formula, symmetry, system, functional, result, experimental value
Cu₃TeS₃Cl, R3m, -, r2SCAN meta-GGA, cell length a 7.339 Å; c 10.28 Å, "a = 7.35, c = 10.387 Å (diffraction)"
C11b WSi₂, -, "substitutional vanadium on the tungsten site, dopant: V, 20%", DFT (PBE), cell length a 3.215 Å; c 7.868 Å; mean dopant–neighbour distance over the 10 closest atoms 2.590 Å; change in average atomic volume -1.119 %, -